First-principles data

Formula, Symmetry, Case, lab value, Method, Remark, Result
double perovskite tricalcium tellurate, -, -, -, AM05, -, calculated largest Eg near the Fermi energy 3.726 eV; calculated ε(lowest unoccupied) − ε(highest occupied) 3.726 eV
HgGeSe (0 1 0) surface, P2_1/m, 9.9 Å film, -, HISS+SOC, -, E_vac − E_CBM 4.4 eV
Sr3BaO4, Cmmm, "substitutional yttrium on the barium site, 1 in 4", -, DFT-HSE06, doubtful: it includes the strain energy of another functional's geometry, substitution energy -0.8 eV
AlGaAu2Ca, P4/nmm, -, -, DFT-PBEsol, -, average DOS within approximately ±0.4 eV of the Fermi level 0.415 states/eV per atom
Pt3PdZr3As4, Cm, -, -, AM05, -, calculated electronic band gap 0.8 eV
K2VBr6, -, "(111) film, about 12 Å thick (on the ordered crystal's own axes)", -, DFT-HSE06, -, magnetization M 0.1 μB per atom
Zn7Ta6, R-3m, "substitutional aluminum on the zinc site (6-fold site), 14.3% Al", -, DFT-HSE06, -, average DOS within approximately ±0.4 eV of the Fermi level 0.332 states/eV per atom
cobalt diselenide (0 0 1) surface, Fd-3m, 9.6 Å film, "bulk CoSe2 (Pa-3): band gap = 0 eV (a metal, no gap)", DFT-HSE06, -, calculated electronic band gap 0.0 eV
Sn2AgPdLa (1 0 0) surface, P4/nmm, 6.8 Å film, -, DFT-HSE06, -, calculated electronic band gap 0.0 eV
GaCuTa4, P4/mcc, "substitutional titanium on the tantalum site, 1 in 16", -, GAM, -, substitution energy 0.0 eV
Ir2LaGeSi, I4mm, "neutral iridium-site vacancy, 25-atom cell, from the pure elements", -, DFT-HSE06, doubtful: it includes the strain energy of another functional's geometry, defect formation energy 2.2 eV
Pt2MoSi3, Pmc2_1, "substitutional nickel on the platinum site (10-fold site), 1 in 8", -, r2SCAN+rVV10, -, average DOS within approximately ±0.4 eV of the Fermi level 0.217 states/eV per atom
W2S2SeTe, Cm, -, -, DFT-r2SCAN, doubtful: it includes the strain energy of another functional's geometry, formation energy from the elements -0.6 eV per atom
Hf2NiCu3Al2, P3m1, -, -, DFT-PBEsol, -, average DOS within approximately ±0.2 eV of the Fermi level 0.406 states/eV per atom; shear modulus (VRH average) 81.51 GPa; isotropic Young's modulus in the Voigt–Reuss–Hill (VRH) scheme 207.4 GPa; c11 265.9 GPa; c12 102.2 GPa; c13 88.35 GPa
Ni5PdCo, I4mm, "neutral palladium-on-cobalt antisite, 35-atom cell", -, DFT-PBEsol, -, average outward displacement of the defect's nearest neighbors 0.061 angstrom; largest atomic shift in the host crystal 0.063 angstrom
rhombohedral lanthanum iron oxide, -, "substitutional calcium on the lanthanum site, 12.5% Ca", -, DFT-r2SCAN, -, average DOS within approximately ±0.4 eV of the Fermi level 0.220 states/eV per atom; spin polarization ratio near the Fermi energy -11.73 %; net magnetic moment of the simulation cell (spin only) 38.23 μ_B; largest local spin magnetic moment μ_spin 3.936 μ_B